Calculated properties

At the GGA-PBEsol level, defect chalcopyrite HgAl2Te4 (pressurized to 2 GPa) shows a me* of 0.25 m0.
According to GGA-PBEsol, TaMoRuCo (Pmmm) has an E_form of -0.1 eV per atom.
At the GLLB-SC level, BaAl2ZrO6 (R32) shows a theoretical minimum direct band gap of 5.649 eV.
At the GGA-PBE level, ordered Mo0.5W0.5Se3 (P4mm) shows a lowest optical phonon frequency at Γ (imaginary shown as negative) of -86.85 1/cm.
At the DFT-LDA level, CsHgBr3 (P6_3mc) shows a theoretical minimum direct band gap of 1.541 eV. In the lab, CsHgBr3 (trigonal noncentrosymmetric, P32) shows a band gap of 3.0 eV (powder, UV-vis diffuse reflectance).
According to GGA-PBE, tetragonal HfO2 (-2% biaxial strain parallel to (001)) has a lattice parameter a of 3.517 Å, a lattice parameter c of 5.278 Å, a ρ of 10.71 g/cm3, an average nearest-neighbor distance ⟨dNN⟩ of 2.043 Å, a d_min(Hf–first shell) of 2.043 Å and a maximum first-shell bond length around hafnium of 2.043 Å. Experimentally, unstrained HfO2 (phase not stated) has a density of 10.2 g/cm³.
According to DFT-LDA, beta-NiAl has a V/N of 11 Å^3/atom. In experiments on it, the volume is 11.96 Å³/atom (diffraction).
According to DFT-LDA, ZrN (P6_3/mmc) has a V/N of 12 Å^3/atom. Experiment gives ZrN (Fm-3m) a volume of 11.99 Å³/atom (diffraction).
At the GGA-PBE level, PtCu2Al (Cmmm) shows a V/N of 14 Å^3/atom.
At the WC level, V6GaPb (Pm-3) shows an electronic density of states near the Fermi level (within about 0.2 eV) of 1.828 states/eV per atom and a largest single-site spin moment (m_max) of 0.000 μB.
According to GGA-PBEsol, ordered Hf0.5Zr0.5O2 (P-4m2) (under uniaxial strain of +3.6% in the [001] direction, other dimensions fixed) has an energy difference ΔE with respect to the unstrained lattice of 11.94 meV/atom and a uniaxial stress σ (positive in tension) of 9.502 GPa.
At the GGA-PBEsol level, AlN (P-6m2) shows an energy relative to wurtzite of 771.5 meV/atom.
At the GW (G0W0 from PBE) level, ordered Mg0.5Zn0.5O (Pmn2_1) shows a theoretical energy gap of 3.6 eV. In the lab, Mg0.5Zn0.5O (alloy) shows a band gap of 4.5 eV (film).
At the GFN1-xTB (tight binding) level, ordered Sn0.5Ge0.5 (P3m1) (-1% biaxial strain parallel to (0001)) shows a V/N of 28 Å^3/atom.
At the SCAN level, LaScO3 (P3m1) shows a me* of 1.03 m0.
According to GGA-PBE, LiCaAlF6 (P-31c) (-1% biaxial strain parallel to (0001)) has an εzz (z normal to the (0001) plane) of 0.936 %.